Simulation summary

In experiments on SrHfO3 (Pnma), the band gap is 6.1 eV (film, spectroscopic ellipsometry). With GGA-PBE, we obtain for the (100) surface of tetragonal SrHfO3 (I4/mcm) (5.7 Å film) a calculated min. direct gap of 4.152 eV.